the AgAlCo₂ (112̄0) surface [P6̄m2] (4.0 Å thick film) was studied in hybrid DFT (HSE06), where its calculated electronic band gap equals 0.00 eV.

Within HISS, Al₂GaHf₂W [C2/m] is found to have a calculated electronic band gap of 0.00 eV.

A film, in (100) orientation, of Ag₂LaZn₂ (thickness: approx. 8 Å, indexing: ordered cell, substitution: Cu for outermost Ag) was studied in SOGGA, where its calculated electronic band gap equals 0.00 eV.

The (110) surface of Mn2CoZn [P4mm] (8.0 Å film) was studied in DFT-PBEsol (remark: doubtful), where its calculated electronic band gap equals 0.00 eV.

Co₃Fe [Pm3̄m] was studied in AM05, where its calculated electronic band gap equals 0.00 eV.

Ga₄SSe₂Te [P2/m] was studied in evGW0@r²SCAN (remark: doubtful: the step to a band edge, which was taken from another method's bands, may not hold here), where its calculated electronic band gap equals 1.93 eV.

Measurements on bulk Pd2Sb2Sr (CaBe2Ge2 type, P4/nmm) find a band gap of 0 eV (a metal, no gap). Within HSEsol, the Pd₂Sb₂Sr (100) surface [P4/nmm] (9.3 Å thick film) is found to have a calculated electronic band gap of 0.00 eV.

the AlInSe₂ (100) surface [P1̄] (14.8 Å thick film) was studied in HISS, where its calculated electronic band gap equals 1.56 eV.

In experiments on bulk NbRh (L1_0, P4/mmm), the band gap is 0 eV (a metal, no gap). The (101) surface of NbRh [P4/mmm] (6.8 Å film) was studied in hybrid DFT (HSE06), where its calculated electronic band gap equals 0.00 eV.

Within hybrid DFT (HSE06), a film, in (101) orientation, of PtSi (approximately 8 Å thick, with Pd on the outermost Pt sites) is found to have a calculated electronic band gap of 0.00 eV.

The (110) surface of Pt2Pd [I4/mmm] (7.8 Å film) was studied in hybrid DFT (HSE06), where its calculated electronic band gap equals 0.00 eV.

Ba₃Bi₂Cl₃SbSr₃ [Cm] was studied in HISS, where its calculated electronic band gap equals 1.76 eV.

FeHfNiSi₂ [I4̄m2] was studied in hybrid DFT (HSE06), where its calculated electronic band gap equals 0.00 eV.

Within r²SCAN+rVV10, the (100) surface of Fe5Pd7 [C2/m] (6.6 Å film) is found to have a calculated electronic band gap of 0.00 eV.

the CaNbRh₂ (110) surface [P4/mmm] (6.7 Å thick film) was studied in hybrid DFT (HSE06), where its calculated electronic band gap equals 0.00 eV.

Experimentally, bulk HfIrGe (Pnma) has a band gap of 0 eV (a metal, no gap). The (11-20) surface of HfIrGe [P63mc] (10.6 Å film) was studied in optB88-vdW, where its calculated electronic band gap equals 0.00 eV.

Within hybrid DFT (HSE06), the BiCuO₃ (100) surface [Pnma] (9.9 Å thick film) is found to have a calculated electronic band gap of 0.00 eV.

Ag₂GeS₂Se [Cmc2₁] was studied in DFT (LDA), where its calculated electronic band gap equals 0.25 eV.

The (10-11) surface of Rh3In4 [R-3m] (11.5 Å film) was studied in HSE12s, where its calculated electronic band gap equals 0.00 eV.

Experimentally, HfO3Sr (cubic perovskite, Pm-3m) has a band gap of 6.1 eV. HfO₃Sr [Ima2] was studied in DFT-PBEsol, where its calculated electronic band gap equals 3.20 eV.

Within hybrid DFT (HSE06), the AsCuGeSe (112̄0) surface [R3m] (7.9 Å thick film) is found to have a calculated electronic band gap of 0.91 eV.

Within HSEsol, As₂CoMg₂O₈ [P1̄] is found to have a calculated electronic band gap of 3.93 eV.

Within r²SCAN+rVV10, the AgCu₅Ni (112̄0) surface [R3m] (6.5 Å thick film) is found to have a calculated electronic band gap of 0.00 eV.

The (11-20) surface of BaSiF6 [R-3m] (14.4 Å film) was studied in HSEsol+SOC, where its calculated electronic band gap equals 9.30 eV.